FeCoSi4 (C2/m)
functional: PBEsol
volume: 12.6 Å³/atom

orthorhombic HfTi<sub>3</sub>N<sub>2</sub> (Amm2)
functional: r²SCAN
volume: 13.1 Å³/atom

rhombohedral La<sub>2</sub>TeI<sub>2</sub> (R-3m)
functional: vdW-DF-cx
volume: 37.5 Å³/atom

monoclinic Li<sub>2</sub>H<sub>2</sub>SO<sub>5</sub> (P2<sub>1</sub>)
functional: MACE-MPA-0 (machine-learned potential)
volume: 11.1 Å³/atom
experiment: volume 10.33 Å³/atom (diffraction)

monoclinic Na<sub>4</sub>PdPtAs<sub>4</sub> (C2/m)
functional: MACE-MPA-0 (machine-learned potential)
volume: 22.8 Å³/atom

δ′-NbN (P63/mmc)
functional: PBEsol
volume: 10.6 Å³/atom
experiment: volume 10.55 Å³/atom (diffraction)

orthorhombic CdZn<sub>3</sub>O<sub>4</sub> (Amm2)
functional: PBE
volume: 14.1 Å³/atom

GaP (gallium monophosphide)
functional: PBE
volume: 21.3 Å³/atom
experiment: volume 20.24 Å³/atom (diffraction)

Al4SnSiO10 (Amm2)
functional: SevenNet-0 (machine-learned potential)
volume: 10.4 Å³/atom

ferroelectric LiTaO3 (R3c)
functional: SevenNet-l3i5+D3(BJ) (machine-learned potential)
volume: 10.6 Å³/atom
experiment: volume 10.56 Å³/atom (diffraction)

trigonal TiS<sub>2</sub> (titanium disulphide) (P-3m1)
functional: LDA
volume: 17.4 Å³/atom
experiment: volume 18.96 Å³/atom (diffraction)

HfTiN (Pmn21)
functional: PBE
volume: 14.0 Å³/atom

orthorhombic InVSe<sub>4</sub> (Pmn2<sub>1</sub>)
functional: PBE+D3(BJ)
volume: 22.0 Å³/atom

monoclinic HfZrSi<sub>2</sub> (P2<sub>1</sub>/m)
functional: PET-MAD-S 1.6 (machine-learned potential)
volume: 17.3 Å³/atom

tetragonal GaScPN (I-4m2)
functional: MACE-MPA-0 (machine-learned potential)
volume: 14.6 Å³/atom

TaNbVC3 (P-6)
functional: PET-OMat-S (machine-learned potential)
volume: 11.4 Å³/atom

B2 RhAl (Pm-3m)
functional: r²SCAN
volume: 13.2 Å³/atom

orthorhombic In<sub>2</sub>GaAlSb<sub>2</sub>As<sub>2</sub> (Pmm2)
functional: PET-OMat-S (machine-learned potential)
volume: 29.8 Å³/atom

B1 potassium fluoride
functional: SevenNet-0 (machine-learned potential)
volume: 19.9 Å³/atom
experiment: volume 19.11 Å³/atom (diffraction)

trigonal CoRu<sub>2</sub>Al<sub>3</sub> (P-3m1)
functional: PET-OMat-S (machine-learned potential)
volume: 13.0 Å³/atom

hexagonal In<sub>2</sub>Bi (P-6m2)
functional: PET-MAD-S 1.6 (machine-learned potential)
volume: 28.7 Å³/atom

monoclinic V<sub>2</sub>CoNiSi<sub>8</sub> (C2/m)
functional: MACE-MPA-0 (machine-learned potential)
volume: 14.0 Å³/atom

monoclinic caesium hydrogen sulphate
functional: PBEsol
volume: 16.2 Å³/atom
experiment: volume 16.31 Å³/atom (diffraction)

monoclinic Hf<sub>3</sub>SnS<sub>5</sub>Se<sub>2</sub>Te (Cm)
functional: PBE
volume: 25.7 Å³/atom

orthorhombic InGa<sub>3</sub>P<sub>2</sub>As<sub>2</sub> (Fmm2)
functional: PBE+D4
volume: 22.6 Å³/atom

In3Sb2As (Cmc21)
functional: PBEsol
volume: 32.4 Å³/atom

orthorhombic Y<sub>3</sub>In<sub>2</sub>N<sub>5</sub> (Immm)
functional: MACE-MPA-0 (machine-learned potential)
volume: 14.1 Å³/atom

Cd4Se3S (P-43m)
functional: SevenNet-0 (machine-learned potential)
volume: 29.0 Å³/atom

tetragonal ZrSiTe (zirconium silicon telluride) (P4/nmm)
functional: LDA
volume: 20.4 Å³/atom
experiment: volume 21.58 Å³/atom (diffraction)

cubic NaTi<sub>2</sub>O<sub>4</sub> (Fd-3m)
functional: PBEsol
volume: 11.4 Å³/atom
experiment: NaTi2O4 (Pnma): volume 10.51 Å³/atom (diffraction)

tetragonal ZnCd<sub>3</sub>Se<sub>4</sub> (I-42m)
functional: SevenNet-l3i5+D3(BJ) (machine-learned potential)
volume: 24.4 Å³/atom

monoclinic TiVO<sub>4</sub> (Pc)
functional: SevenNet-l3i5 (machine-learned potential)
volume: 10.5 Å³/atom